Simulation summary

compound	symmetry	system	method	remark	result	lab value
PtPd3Mn4	No. 139	uniaxially strained by -3.6% along [100], zero transverse strain	DFT (PBEsol)	-	electronic density of states near the Fermi level (within about 0.4 eV) 0.606 states/eV per atom; maximum zone-centre vibrational frequency of the computational cell 265.9 cm-1; maximum local spin moment 3.536 μB; energy relative to the unstrained structure 14.13 meV atom⁻¹; uniaxial stress (tension positive) -9.314 GPa	-
Zr4WCr	No. 123	lattice fixed to that of Ta4WCr	DFT (PBEsol)	-	lowest zone-centre optic mode frequency (negative when imaginary) 47.53 cm-1	-
Mg6In2N	No. 123	-	HSE06 hybrid DFT	-	Voigt–Reuss–Hill shear modulus 30.75 GPa; VRH-averaged elastic modulus E 77.70 GPa; stiffness matrix element C11 85.20 GPa; stiffness matrix element C12 44.32 GPa; stiffness matrix element C13 39.12 GPa; stiffness matrix element C33 78.30 GPa	-
PdNiO2	No. 166	-	HSE06 hybrid DFT	without LO-TO splitting	highest phonon wavenumber at q = 0 (without LO–TO splitting) 644 cm-1	-
LaTiAu2Ga	I-4m2	-	optB86b-vdW	-	mean atomic volume 21 A^3/atom	-
BaSb	P-6m2	-	DFT (PBEsol)	without LO-TO splitting	highest phonon wavenumber at q = 0 (without LO–TO splitting) 133 cm-1	-
GaAl4SbAs4	No. 44	external pressure of 6 GPa	r2SCAN meta-GGA	without LO-TO splitting	highest phonon wavenumber at q = 0 (without LO–TO splitting) 400 cm-1	-
WPd2Ag	No. 123	-	DFT (PBEsol)	-	ΘD (elastic) 325.2 K	-
W2Al	No. 140	-	HSE06 hybrid DFT	-	lowest zone-centre optic mode frequency (negative when imaginary) 99.68 cm-1	-
RbNaCdF6	P312	+1.5% shear strain between [11-20] and [0001]	CHGNet 0.3.0 (machine-learned potential)	-	energy relative to the unstrained structure 0.090 meV atom⁻¹; shear stress component 0.112 GPa	-
ordered Sn0.125Si0.875	No. 25	-	HSE06 hybrid DFT	-	computed minimum direct energy gap 0.958 eV	-
PdCuO2	No. 166	-	PET-OMat-S (machine-learned potential)	-	lowest zone-centre optic mode frequency (negative when imaginary) 141.4 cm-1	-
Ag2AlBS4	No. 82	ε_biax = -0.75% in the (001) plane	r2SCAN meta-GGA	-	out-of-plane strain ε⊥ for the (001) orientation 1.043 %	-
CdMn2NAs	No. 63	-	SOGGA	-	computed band gap 0.0 eV	-
BC8 Si	-	external pressure of 6 GPa	SG4	-	lowest zone-centre optic mode frequency (negative when imaginary) 109.3 cm-1	-
AuCrS2	R-3m	-1% biaxial strain in the (10-10) plane	r2SCAN meta-GGA	-	net magnetization 0.0 μ_B/atom	-
V4Si3Ge	R3	-	r2SCAN meta-GGA	-	lowest zone-centre optic mode frequency (negative when imaginary) 143.2 cm-1	-
CsHO	Cmc21	-	DFT-LDA	-	mean atomic volume 16 A^3/atom	-
ordered Hg0.25Zn0.75Te	No. 160	-	Stillinger-Weber (force field)	-	mean atomic volume 30 A^3/atom	-
NaCdSb	No. 194	-	HSE06 hybrid DFT	-	computed band gap 0.7 eV	-
2H-WSe2	No. 194	under biaxial strain of +2.25% in the (0001) plane, other dimensions fixed	rev-vdW-DF2	without LO-TO splitting	highest phonon wavenumber at q = 0 (without LO–TO splitting) 294 cm-1	unstrained WSe2 (P63/mmc): highest zone-centre phonon = 310 cm⁻¹ (resonant Raman scattering)
KNaLi2Te2	No. 99	-	PET-MAD-S 1.6 (machine-learned potential)	-	Voigt–Reuss–Hill shear modulus 12.72 GPa; VRH-averaged elastic modulus E 32.29 GPa; stiffness matrix element C11 49.82 GPa; stiffness matrix element C12 6.30 GPa; stiffness matrix element C13 16.83 GPa; stiffness matrix element C33 31.24 GPa	-
Sc4Ir3	No. 166	-	SevenNet-l3i5 (machine-learned potential)	-	lowest zone-centre optic mode frequency (negative when imaginary) 44.22 cm-1	-
ordered Ta0.5Nb0.5B2	No. 47	(1+1) SL	r2SCAN meta-GGA	-	formation energy per atom -0.7 eV/atom	-